DFT results

- MgZn3TeSe3 (Pm): DFT-r2SCAN calculated Eg 1.70 eV
- LaInSe2 (Pmn2_1): HISS bulk elastic modulus 55 GPa
- Zr2SnAsTe2 (P-4m2): r²SCAN+D3(BJ) N(E) within ~0.2 eV of EF 0.346 states/eV per atom
- SrGa2Ge2 (P-3m1): DFT-HSE06 (remark: without LO-TO splitting) highest phonon wavenumber at q = 0 (without LO–TO splitting) 228 cm⁻¹
- MgAg2Sn (P4/mmm): HISS V/N 19.6 A^3/atom
- Cd2GeSiAs4 (I-4): r²SCAN+SOC heat of formation -0.18 eV/atom
- HfPd2P2 (P-3m1): AM05 heat of formation -0.83 eV/atom
- ZnSnP2 (zinc tin diphosphide) (P-4m2), under biaxial strain of -2% in the (001) plane: HSEsol calculated Eg^dir 1.420 eV; vs observed: unstrained ZnSnP2 (I-42d): band gap 1.66 eV
- MgLa2HfO6 (R-3): DFT-HSE06 wavenumber of the lowest-lying optical phonon at the Brillouin zone centre (negative if imaginary) -48.65 cm⁻¹
- Cu2HgSnTe2Se2 (Fmm2): optPBE-vdW V/N 28.9 A^3/atom
- CdHgS2 (C2), under biaxial strain of -1.2% in the (010) plane: DFT-PBEsol (remark: doubtful) direction-averaged optical dielectric constant 9.728, isotropically averaged refractive index n(λ → ∞) 3.119
- monoclinic hafnium(IV) oxide (P2_1/c), 2 GPa: DFT-HSE06 V/N 11.2 A^3/atom; vs observed: HfO2 (P21/c) at ambient pressure: volume 11.53 Å³/atom (diffraction)